Calculated properties

- BaCdCu2P2 in P-3m1: SevenNet-0 (machine-learned potential) ΔE_f -0.40 eV/atom
- Hg3SnSeTe3 in R3m: r2SCAN-L mean density of states in a window of roughly ±0.2 eV centred on E_F 0.381 states/eV per atom
- hexagonal lithium peroxide, -1.5% uniaxial strain along [1-100]: HSE theoretical band gap E_g 4.60 eV [measured: unstrained LiO (P63/mmc): optical gap = 3.0 eV (powder, 295 K, UV/Vis diffuse reflectance)]
- YRh2GaGe in P4/nmm: r²SCAN ΔE_f -0.94 eV/atom
- Co3NiGa2 in P-3m1, on the lattice of Rh3NiGa2: PBEsol+DMFT long-time d-shell moment in the paramagnet (maximum over sites) 0.618 μB, maximum instantaneous local moment of a d shell 1.541 μB, quasiparticle mass renormalization 2.296
- HfGe in Pnma: optB88-vdW mean density of states in a window of roughly ±0.4 eV centred on E_F 0.305 states/eV per atom
- RbNa2Bi in Fm-3m: TASK theoretical band gap E_g 2.02 eV
- Sn3Ti3CoSeS in P-6: SG4 average volume per atom 18.0 Å³/atom
- CsGeO6Cl in P312: r²SCAN mean nearest-neighbour distance 1.860 Å, lattice parameter a 4.747 Å, cell length c 6.808 Å
- MgSnSi2O7 in C2: SevenNet-0 (machine-learned potential) ΔE_f -2.51 eV/atom
- FeCo3Ni in P21/m: MACE-MPA-0 (machine-learned potential) (remark: without LO-TO splitting) highest optical phonon frequency at Γ 232 cm^-1
- MgCd3S4 in I-42m: GGA-PBEsol ΔE_f -0.84 eV/atom